DFT results

Q: What does r²SCAN give for GaK3H2F4 (space group C2/m, No. 12)?
A: The hole mass (harmonic mean over directions) is 2.522 m_e.

Q: What does revTPSS give for the lithium tantalum bismuth oxide Li2TaBiO6 (space group R3, No. 146)?
A: The hole mass (harmonic mean over directions) is 2.075 m_e.

Q: What does r²SCAN give for the magnesium niobium selenide Mg3Nb2Se8 (space group C2/m, No. 12) (remark: doubtful)?
A: The hole mass (harmonic mean over directions) is 0.973 m_e.

Task: estimate the PBEsol result for Cu2InAlS2Se2 (space group P1) (at 4.5 GPa).
Answer: hole mass (harmonic mean over directions) 0.403 m_e

Task: estimate the PBEsol result for KHBr2 (space group I4/mcm, No. 140) (+3% shear strain between [001] and [100]).
Answer: hole mass (harmonic mean over directions) 0.974 m_e, energy relative to the unstrained cell 0.406 meV/atom and shear stress 0.158 GPa

Q: What does r²SCAN give for the hafnium ruthenium bromide HfRuBr6 (space group P-31m, No. 162) (remark: doubtful)?
A: The hole mass (harmonic mean over directions) is 6.694 m_e.

Task: estimate the PBEsol result for ScSiNO2 (space group Imma, No. 74).
Answer: hole mass (harmonic mean over directions) 0.567 m_e

Q: What does PBEsol give for Pb2HgS2Te (space group Cm)?
A: The hole mass (harmonic mean over directions) is 0.339 m_e, the shear modulus (Hill average) is 16.60 GPa, the Young's modulus (Hill average) is 42.67 GPa, the Poisson's ratio (Hill average) is 0.285 and the longitudinal speed of sound in a polycrystal is 2.647 km/s.

Task: estimate the LDA result for zinc-blende cadmium sulfide.
Answer: hole mass (harmonic mean over directions) 0.246 m_e, shear modulus (Hill average) 18.12 GPa, Young's modulus (Hill average) 50.01 GPa, elastic constant C11 82.64 GPa and elastic constant C12 62.89 GPa
As measured, CdS (P63mc) has a Young's modulus of 41 GPa (polycrystal, 298 K). As measured, CdS (hexagonal, P63mc) has a shear modulus of 15 GPa (293 K, polycrystal average from single-crystal data). As measured, CdS (phase not stated) has a hole mass of 0.8 m_e (weighted average).

Task: estimate the mBEEF result for ordered Ga0.5Al0.5Se0.875S0.125 (space group P3m1, No. 156).
Answer: hole mass (harmonic mean over directions) 0.768 m_e

Task: estimate the rev-vdW-DF2 result for ZrSnPtS6 (space group P3m1).
Answer: hole mass (harmonic mean over directions) 1.315 m_e

Task: estimate the LDA result for F (space group Fmmm).
Answer: hole mass (harmonic mean over directions) 1.524 m_e

Q: What does MGGAC give for the gold molybdenum oxide Au2MoO4 (space group Fd-3m, No. 227)?
A: The hole mass (harmonic mean over directions) is 2.795 m_e.

Q: What does GLLB-SC give for orthorhombic iron disilicide (+1.5% biaxial strain in the (100) plane)?
A: The hole mass (harmonic mean over directions) is 0.253 m_e.
As measured, unstrained FeSi2 (Cmce) has a hole mass of 0.9 m_e (multi-band fit to Udono's measured conductivity).

Task: estimate the GLLB-SC result for Cu4ScInAl2S4Se4 (space group C2).
Answer: hole mass (harmonic mean over directions) 0.577 m_e

Q: What does rev-vdW-DF2 give for AsOF (space group P21, No. 4) (+1% biaxial strain in the (010) plane)?
A: The hole mass (harmonic mean over directions) is 1.935 m_e, the energy relative to the unstrained cell is -0.069 meV/atom and the mean in-plane stress, positive in tension is 0.275 GPa.

Q: What does rev-vdW-DF2 give for sulfur (space group Pnnm, No. 58) (remark: doubtful)?
A: The hole mass (harmonic mean over directions) is 1.637 m_e.

Q: What does PBEsol give for the sodium manganese sulfide Na2MnS2 (space group Ibam, No. 72) (remark: not the ground state)?
A: The hole mass (harmonic mean over directions) is 0.688 m_e, the shear modulus (Hill average) is 13.59 GPa, the Young's modulus (Hill average) is 35.89 GPa, the largest spin moment on one atom is 4.106 μB, the Poisson's ratio (Hill average) is 0.321 and the longitudinal speed of sound in a polycrystal is 4.483 km/s.

Task: estimate the LDA result for YLiO2 (space group P63/mmc).
Answer: hole mass (harmonic mean over directions) 1.302 m_e, elastic constant C11 193.1 GPa, elastic constant C12 65.76 GPa, elastic constant C13 50.36 GPa and elastic constant C33 231.9 GPa

Task: estimate the HSE06+D3(BJ) result for C6H6N4O2 (space group P-1, No. 2) (+1% biaxial strain in the (100) plane) (remark: doubtful).
Answer: hole mass (harmonic mean over directions) 5.012 m_e

Q: What does r²SCAN+D3(BJ)-ATM give for C2N4O4S3 (space group C2/c, No. 15)?
A: The hole mass (harmonic mean over directions) is 3.424 m_e.

Task: estimate the r²SCAN+D3(BJ) result for C2N2S (space group Cmce).
Answer: hole mass (harmonic mean over directions) 1.980 m_e

Q: What does LAK give for CdAs2 (space group Pna21) (remark: doubtful)?
A: The hole mass (harmonic mean over directions) is 0.632 m_e.
In the lab, CdAs2 (I4122) shows a hole mass of 0.346 m_e (in the basal plane, cyclotron resonance).

Q: What does r²SCAN give for CrRbS2O8 (space group P-3, No. 147) (on the lattice of KCrS2O8) (remark: doubtful)?
A: The hole mass (harmonic mean over directions) is 7.436 m_e.

Task: estimate the LMBJ result for CaIrO3-type Al2O3 (space group Cmcm) (at 6 GPa).
Answer: hole mass (harmonic mean over directions) 1.232 m_e

Q: What does GFN1-xTB (tight binding) give for WSSe (space group P-6m2, No. 187) (+1% biaxial strain in the (0001) plane, other dimensions held) (remark: doubtful: it relaxed to a cell whose proportions differ from the given one's by over 8%)?
A: The hole mass (harmonic mean over directions) is 1.152 m_e, the energy relative to the unstrained cell is 2.442 meV/atom and the mean in-plane stress, positive in tension is 2.148 GPa.

Task: estimate the r²SCAN result for In4Ta2O11 (space group P-1) (on the lattice of Bi4Ta2O11) (remark: doubtful).
Answer: hole mass (harmonic mean over directions) 3.579 m_e

Task: estimate the HSE06+D3(BJ) result for C3Cl3BrN2S3 (space group P21/m, No. 11) (remark: doubtful).
Answer: hole mass (harmonic mean over directions) 4.691 m_e

Q: What does PBEsol give for the lead lutetium oxide Pb2Lu2O5 (space group P4/mmm, No. 123)?
A: The hole mass (harmonic mean over directions) is 0.465 m_e.

Q: What does r²SCAN give for Pb3CdSSe3 (space group Imm2) (+2% uniaxial strain along [100], other dimensions held)?
A: The hole mass (harmonic mean over directions) is 0.257 m_e.

Q: What does r²SCAN+D3(BJ) give for Ar (space group Fm-3m) (at 4.5 GPa) (remark: doubtful)?
A: The hole mass (harmonic mean over directions) is 1.535 m_e.

Q: What does PBEsol give for YNaCl2Br2 (space group R3m, No. 160)?
A: The hole mass (harmonic mean over directions) is 0.922 m_e.